Computed values

Calculations on orthorhombic Tl₄K₃Te₄ in Immm with r2SCAN yield an atomic volume of 37.9 A^3/atom. With r2SCAN, we obtain for AgAsSe in Pnma an atomic volume of 25.6 A^3/atom. Calculations on cubic OsInBa₂O₆ in Fm-3m with r2SCAN yield an atomic volume of 14.0 A^3/atom. Calculations on hexagonal Pd₂CsSb in P6₃/mmc with r²SCAN+rVV10 yield an atomic volume of 28.9 A^3/atom. Calculations on perovskite NiNdO₃ in Pnma with r2SCAN yield an atomic volume of 11.0 A^3/atom. As measured, it has a volume of 11.03 Å³/atom (diffraction). With r2SCAN, we obtain for hexagonal SnAgTb in P6₃mc an atomic volume of 23.8 A^3/atom. Calculations on Ca3Si2O7 in Ima2 with r2SCAN yield an atomic volume of 13.3 A^3/atom. Experimentally, it has a volume of 13.35 Å³/atom (diffraction). With r²SCAN+rVV10, we obtain for chalcopyrite InCuTe₂ an atomic volume of 29.8 A^3/atom. In the lab, InCuTe2 (I-42d) shows a volume of 29.33 Å³/atom (diffraction). With r2SCAN, we obtain for monoclinic PrCaSi₃ in P2₁/m an atomic volume of 22.4 A^3/atom. Calculations on AgAlTe2 in P-4m2 with r2SCAN yield an atomic volume of 30.7 A^3/atom. In experiments on AgAlTe2 (I-42d), the volume is 29.31 Å³/atom (diffraction). With r2SCAN, we obtain for hexagonal GaCuBa in P6₃/mmc an atomic volume of 26.7 A^3/atom. Calculations on orthorhombic CdCa₂P₂ in Cmc2₁ with r2SCAN yield an atomic volume of 23.8 A^3/atom. As measured, it has a volume of 23.95 Å³/atom (296 K, diffraction). Calculations on rhombohedral CuSeCN in R3m with HSE06 yield an atomic volume of 20.5 A^3/atom. With r2SCAN, we obtain for rock salt PaAs an atomic volume of 24.1 A^3/atom. With r2SCAN, we obtain for ZnAlAsS in Pmn21 an atomic volume of 21.2 A^3/atom. With r2SCAN, we obtain for tetragonal Ir₂NiSc₄ in I4/mmm an atomic volume of 18.0 A^3/atom. With r2SCAN, we obtain for NaHg7 in Fm-3m an atomic volume of 25.8 A^3/atom. Calculations on hexagonal NiMn₃ in P6₃/mmc with r2SCAN yield an atomic volume of 13.0 A^3/atom. Calculations on trigonal Bi₂Hg in P-3m1 with PBEsol yield an atomic volume of 30.8 A^3/atom. Calculations on defect chalcopyrite Ga₂CdTe₄ with HSEsol yield an atomic volume of 31.4 A^3/atom. Experiment gives it a volume of 31.32 Å³/atom (diffraction). With r2SCAN, we obtain for orthorhombic Rh₅NiTa₂ in Pbam an atomic volume of 14.1 A^3/atom. Calculations on Ti2SnN in P63/mmc with r2SCAN yield an atomic volume of 14.5 A^3/atom. With r²SCAN+U, we obtain for cubic FeCu₄LiO₈ in F-43m an atomic volume of 9.9 A^3/atom. Calculations on hcp Tm with r²SCAN+rVV10 yield an atomic volume of 30.2 A^3/atom. Measurements on Tm (P63/mmc) find a volume of 30.10 Å³/atom (diffraction). Calculations on V4BC2 in Cmcm with r2SCAN yield an atomic volume of 9.8 A^3/atom. With r2SCAN, we obtain for cubic Al₂Ni₆B in Fm-3m an atomic volume of 10.6 A^3/atom. With r2SCAN, we obtain for NiPdTe in Pnma an atomic volume of 16.6 A^3/atom. Calculations on hexagonal GaInO₃ with r²SCAN+rVV10 yield an atomic volume of 11.5 A^3/atom. In the lab, GaInO3 (P63/mmc) shows a volume of 11.42 Å³/atom (diffraction). Calculations on MgSc2S3 in C2/m with r2SCAN yield an atomic volume of 17.7 A^3/atom. Calculations on monoclinic Ti₂CrO₆ in C2/m with r²SCAN+U yield an atomic volume of 9.4 A^3/atom. Calculations on YPdAg in Pnma with r²SCAN+rVV10 yield an atomic volume of 20.2 A^3/atom. Calculations on orthorhombic CdSr₂As₂ in Cmc2₁ with r2SCAN yield an atomic volume of 29.0 A^3/atom. Experiment gives it a volume of 28.52 Å³/atom (150 K, diffraction).